First-principles data

When RbNdO2 (R-3m) is measured, a = 3.638, c = 19.58 Å (diffraction). RbNdO2 in R-3m was studied in PBEsol, where its a-axis lattice constant equals 3.581 Å, its lattice constant c equals 19.37 Å, its ρ equals 6.059 g/cm3, its average nearest-neighbor distance equals 2.509 Å and its shortest interatomic distance equals 2.370 Å.
Within r2SCAN, a neutral Ca vacancy in Ca3SiO5 in P63mc (36-atom cell) (remark: doubtful) is found to have a net magnetic moment of the simulation cell (spin only) of 2 μ_B.
A Ga_Si center (6-fold site) in SrAu3Si2 in P-1 (1 in 8) was studied in HSE06, where its electronic density of states near the Fermi level (within about 0.4 eV) equals 0.302 states/eV per atom.
Experiment gives Sr2CrO4 (I4/mmm) a = 3.819, c = 12.505 Å (powder XRD). Within r2SCAN, alpha-Sr2CrO4 is found to have an a-axis lattice constant of 3.773 Å, a lattice constant c of 12.64 Å, a ρ of 5.374 g/cm3, an average nearest-neighbor distance of 2.087 Å and a mean Cr–neighbor distance (6 nearest neighbors) of 1.918 Å.
A Nb_Sb center (site 2 of 2) in hexagonal GST-147 in P-3m1 (1 in 16) was studied in r²SCAN+rVV10 (remark: doubtful), where its calculated E_LUMO − E_HOMO equals 0.072 eV.
The (110) surface of Si2GeSn in Fmm2 (13.0 Å film, hydrogen-capped) was studied in PBEsol, where its valence band maximum below the vacuum level equals 4.43 eV.
Within r2SCAN, a Vac_In (q = 0) center in InAl3P3As in C2 (48-atom cell, from the pure elements) is found to have an E_f of 3.52 eV.
Within LDA, BaSrO2 in P4/mmm is found to have a calculated energy band gap of 1.85 eV.
Within r²SCAN+D3(BJ)-ATM+SOC, an isolated sheet of Mo2ReS5Te in Cm (2 layers) is found to have an electronic density of states near the Fermi level (within about 0.2 eV) of 0.400 states/eV per atom.
Ru2Ni3Cu2 in R3m was studied in r2SCAN, where its electronic density of states near the Fermi level (within about 0.2 eV) equals 1.005 states/eV per atom, its spin polarization near E_F equals -38.38 % and its maximum local spin moment equals 0.732 μ_B.
Within LDA, Co substituting for Mn in Nb6MnAl in Pm-3 (1 in 4) is found to have an electronic density of states near the Fermi level (within about 0.4 eV) of 0.840 states/eV per atom.
A F_O center (3-fold site) in NiZnGeO4 in Cmcm (12.5% F) was studied in LDA+U (remark: not the ground state; doubtful: the moment doesn't fit the electron count, so bands are partly filled on this k-mesh), where its net magnetic moment of the simulation cell (spin only) equals 3.302 μ_B and its maximum local spin moment equals 1.736 μ_B.
In the lab, In3PAs2 (alloy, F-43m) shows a band gap of 0.7 eV (0 K, transmission edge and photoluminescence). In3PAs2 in P63mc was studied in r2SCAN, where its calculated maximum gap around the Fermi energy equals 0.383 eV and its calculated E_LUMO − E_HOMO equals 0.383 eV.
Within r²SCAN+SOC, a Zr_Ta center in trirutile zinc tantalate (1 in 8) (remark: doubtful: it includes the strain energy of another functional's geometry) is found to have a substitutional energy of 1.22 eV.
Within r²SCAN+SOC, a Vac_S (q = 0) center (next to 6 Sc) in Sc3HfC2S2 in P3m1 (32-atom cell) is found to have an electronic density of states near the Fermi level (within about 0.4 eV) of 0.326 states/eV per atom.
A (110)-oriented surface of Nb2WMo in Fm-3m (4.5 Å film) was studied in BEEF-vdW (remark: doubtful: it includes the strain energy of another functional's geometry), where its γ_surf equals 2.79 J/m2.
Sr substituting for K (site 2 of 2) in K2PbHgCl6 in R3 (1 in 6) was studied in optB88-vdW, where its net magnetic moment of the simulation cell (spin only) equals 0.989 μ_B and its maximum local spin moment equals 0.369 μ_B.
When undoped ZnSnAs2 (I-42d) is measured, the band gap is 0.7 eV (polycrystal, thermal gap from Arrhenius slope of high-temperature conductivity). A Mo_Zn center in chalcopyrite zinc tin arsenide (1 in 8) was studied in revPBE0, where its calculated maximum gap around the Fermi energy equals 0.854 eV and its calculated E_LUMO − E_HOMO equals 0.854 eV.
Within HSE06, an Au_Zn center in ZnBF5 in C2/c (1 in 4) is found to have a calculated maximum gap around the Fermi energy of 3.129 eV, a calculated E_LUMO − E_HOMO of 2.901 eV, a net magnetic moment of the simulation cell (spin only) of 1 μ_B and a maximum local spin moment of 0.607 μ_B.
Within WC, a Vac_Ir (q = 0) center in Mg4IrRh3 in R-3m (32-atom cell) is found to have an electronic density of states near the Fermi level (within about 0.4 eV) of 0.801 states/eV per atom.
An In_Ti center (site 2 of 3) in lithium hexatitanate in C2/m (1 in 12) was studied in r²SCAN+D3(BJ)-ATM (remark: doubtful: it includes the strain energy of another functional's geometry), where its substitutional energy equals 7.19 eV.
Within HSE06+D3(BJ), a P_S center (next to 3 Ti) in TiMoS2Se2 in P3m1 (1 in 8) (remark: doubtful: it includes the strain energy of another functional's geometry) is found to have a substitutional energy of 2.62 eV.
Na2CrF4 in P21/c was studied in PBEsol+SOC, where its magnetic moment equals 0.57 μB per atom.
Within r²SCAN+rVV10, a Cr_Mo center (site 3 of 4) in Mo2SSe3 in Pmm2 (1 in 8) is found to have a substitutional energy of 1.16 eV.
A (11-20)-oriented surface of Mg2Pb2SnS5 in R3m (5.9 Å film) was studied in PET-OMat-S (machine-learned potential), where its γ_surf equals 0.49 J/m2.
SrGeN2 in P21/c was studied in optB88-vdW (remark: doubtful: it includes the strain energy of another functional's geometry), where its enthalpy of formation equals -0.69 eV per atom.
Within HSE03, an isolated sheet of TiMo4S8Se2 in Cm (1 layer) (remark: doubtful: the gap is so narrow that the bands may be crossed or inverted) is found to have a calculated energy band gap of 0.13 eV.
Within SevenNet-l3i5 (machine-learned potential), a Vac_Cu (q = 0) center (site 2 of 3) in LaNi6Cu6 in C2/m (26-atom cell, from the pure elements) is found to have an E_f of 0.96 eV.
An isolated sheet of PoHgSe2 in C2/m (3 layers) was studied in LDA, where its valence band maximum below the vacuum level equals 5.20 eV.
A (001)-oriented surface of Rb5ClI4 in Immm (12.7 Å film) was studied in HSE06, where its calculated direct gap E_g,dir equals 4.156 eV.
InGa2Te2Se in Cm was studied in PBEsol+D3 (remark: doubtful: it includes the strain energy of another functional's geometry), where its enthalpy of formation equals -0.35 eV per atom.
Ge substituting for P in Ag2CuPSe4 in I-4 (1 in 5) was studied in optB88-vdW (remark: doubtful: it includes the strain energy of another functional's geometry), where its substitutional energy equals -0.63 eV.